DFT results

r²SCAN+D4 gives orthorhombic Fe7C3 (space group Pnma) a spin moment of Fe of 2.43 μB.
optB86b-vdW gives L12 FeNi3 (space group Pm-3m) a spin moment of Fe of 2.88 μB and a spin moment of Ni of 0.67 μB. As measured, FeNi3 (Pm-3m) has an ordered moment of 2.99 μB (Cu3Au type, for Fe, ordered state) and an ordered moment of 0.62 μB (Cu3Au type, for Ni, ordered, neutron diffraction).
vdW-DF2 predicts that β-FeB (space group Pnma) has a spin moment of Fe of 1.25 μB. Experimentally, FeB (Pnma) has an ordered moment of 1.1 μB (for Fe, 4 K, magnetisation).
r²SCAN+rVV10 predicts that Fe2CoGa (space group F-43m) has a spin moment of Fe of 2.77 μB and a spin moment of Co of 1.53 μB.
HSE06 predicts that DyFeO3 orthoferrite (remark: 4f moments left out) has a spin moment of Fe of 3.98 μB.
rVV10 predicts that spinel Fe2GeO4 has a spin moment of Fe of 3.40 μB. In the lab, Fe2GeO4 (Fd-3m) shows an ordered moment of 3 μB (for Fe, give or take 0.1, in a non-coplanar order with six propagation vectors, by neutron diffraction, on a single crystal).
optB88-vdW gives FePS3 (space group C2/m) a spin moment of Fe of 0.00 μB. Experiment gives FePS3 (C2/m) an ordered moment of 4.52 μB (monoclinic layered, single crystal, for Fe, 2 K, single-crystal neutron diffraction).
r²SCAN+D4 predicts that K2FeGe3Se8 (space group P21) has a spin moment of Fe of 3.32 μB.
rev-vdW-DF2 predicts that FeBr2 (space group P-3m1) has a spin moment of Fe of 3.45 μB. In experiments on it, the ordered moment is 4.2 μB (for Fe, 4.2 K).
PBE+D3 gives orthorhombic YFeO3 (space group Pnma) a spin moment of Fe of 3.51 μB.
AM05 gives CuFeSe2 (space group P-42m) a spin moment of Fe of 2.50 μB.
AM05 gives Heusler Fe2VSn a spin moment of Fe of 1.18 μB and a spin moment of V of 0.00 μB.